Simulation summary

| crystal | space group | system | experiment | method | remark | result |
|---|---|---|---|---|---|---|
| YCuSi | P4/nmm | neutral Si vacancy, 24-atom cell | - | DFT (PBEsol) | - | DOS within ~0.4 eV of EF 0.494 states/eV per atom |
| IrPd3Al4 intermetallic | R3 | silver replacing iridium (AgIr), 1 in 4 | - | r2SCAN meta-GGA | - | DOS within ~0.4 eV of EF 0.322 states/eV per atom |
| CaYPd6 intermetallic | P-6m2 | neutral palladium vacancy (VPd) (site 2 of 2), 24-atom cell | - | r2SCAN meta-GGA | - | DOS within ~0.4 eV of EF 0.542 states/eV per atom |
| W6Mo intermetallic | Fmmm | - | - | DFT (PBEsol) | - | DOS within ~0.4 eV of EF 0.528 states/eV per atom; polycrystalline shear modulus in the Voigt-Reuss-Hill approximation 158.2 GPa; VRH Young's modulus 407.0 GPa; ν_VRH 0.286 |
| La5Ga2Sn intermetallic | I4/mcm | neutral gallium-on-lanthanum antisite defect (GaLa) (14-fold site), 32-atom cell | - | HSE06 hybrid DFT | - | DOS within ~0.4 eV of EF 0.737 states/eV per atom |
| CdO | Fm-3m | Na substituting for Cd, 6.25% Na | - | HSE06 hybrid DFT | - | DOS within ~0.4 eV of EF 0.410 states/eV per atom |
| Ni2InSn intermetallic | Pmm2 | neutral tin vacancy (VSn) (site 2 of 3), 24-atom cell | - | optB86b-vdW | - | DOS within ~0.4 eV of EF 0.555 states/eV per atom |
| La2PtAuZn4 intermetallic | Amm2 | - | - | DFT (PBEsol) | - | DOS within ~0.4 eV of EF 0.576 states/eV per atom |
| strontium iron molybdenum oxide (Sr2FeMoO6) | I4/m | - | - | r2SCAN meta-GGA | - | DOS within ~0.4 eV of EF 0.175 states/eV per atom; near-EF spin polarization -99.01 %; max. atomic spin moment ms 3.855 μB |
| titanium selenide (Ti3Se4) | P6_3/m | hafnium replacing titanium (HfTi), 1 in 12 | - | r2SCAN+SOC | doubtful: the average over energy may be far from the value at the Fermi level itself, and can even change the other way | DOS within ~0.4 eV of EF 0.588 states/eV per atom |
| Fe8Co7Ni intermetallic | Fmmm | iridium replacing cobalt (IrCo) (site 1 of 4), 1 in 14 | - | r2SCAN+rVV10 | - | DOS within ~0.4 eV of EF 0.598 states/eV per atom; near-EF spin polarization -55.10 %; total spin moment per cell 74.93 μB; max. atomic spin moment ms 3.135 μB |
| zirconium bismuth antimonide (Zr6BiSb) | Pm-3 | arsenic replacing bismuth (AsBi), 1 in 4 | - | HISS | - | DOS within ~0.4 eV of EF 0.950 states/eV per atom |
| TaWAs2 | Pmn21 | - | - | TPSS | - | DOS within ~0.4 eV of EF 0.418 states/eV per atom |
| Fe3Co5 intermetallic | R-3m | - | - | r2SCAN+rVV10 | - | DOS within ~0.4 eV of EF 0.664 states/eV per atom; near-EF spin polarization -59.35 %; max. atomic spin moment ms 3.048 μB |
| PtNi2CuRu4 intermetallic | P4mm | - | - | DFT (PBEsol) | - | DOS within ~0.4 eV of EF 1.293 states/eV per atom |
| Ba2Ga3Sn5 | C222 | - | - | r2SCAN meta-GGA | - | DOS within ~0.4 eV of EF 0.387 states/eV per atom |
| La3Pd4Zn4 intermetallic | C2/m | gallium replacing zinc (GaZn), 1 in 12 | - | HSE06 hybrid DFT | - | DOS within ~0.4 eV of EF 0.455 states/eV per atom |
| zirconium titanium nitride (ZrTi2N3) | P-3m1 | neutral nitrogen vacancy (VN) (site 2 of 4), 48-atom cell | - | HSE12 | - | DOS within ~0.4 eV of EF 0.291 states/eV per atom |
| CrPt2Al4 intermetallic | C2/m | - | - | DFT (PBEsol) | - | DOS within ~0.4 eV of EF 0.237 states/eV per atom; max. atomic spin moment ms 2.827 μB |
| In5N3P2 | Cm | tin replacing indium (SnIn) (site 3 of 5), 1 in 15 | - | r2SCAN meta-GGA | - | DOS within ~0.4 eV of EF 0.070 states/eV per atom |
| neodymium chromium oxide (NdCrO4) | I4_1/amd | - | ordered moment = 0.66 μB (for Cr, 2 K, powder neutron diffraction) | SOGGA | - | DOS within ~0.4 eV of EF 1.269 states/eV per atom; near-EF spin polarization 98.02 %; max. atomic spin moment ms 2.876 μB |
| silver copper bismuth oxide (AgCuBiO4) | Imma | neutral bismuth-on-copper antisite defect (BiCu), 28-atom cell | - | HSE06 hybrid DFT | - | DOS within ~0.4 eV of EF 0.092 states/eV per atom; near-EF spin polarization 8.17 %; total spin moment per cell 3.39 μB; max. atomic spin moment ms 0.726 μB |
| Mg2AgPd3Al4 intermetallic | P1 | - | - | AM05 | - | DOS within ~0.4 eV of EF 0.322 states/eV per atom |
| PtAgCu6 intermetallic | P4/mmm | neutral silver vacancy (VAg), 32-atom cell | - | r2SCAN meta-GGA | - | DOS within ~0.4 eV of EF 0.300 states/eV per atom |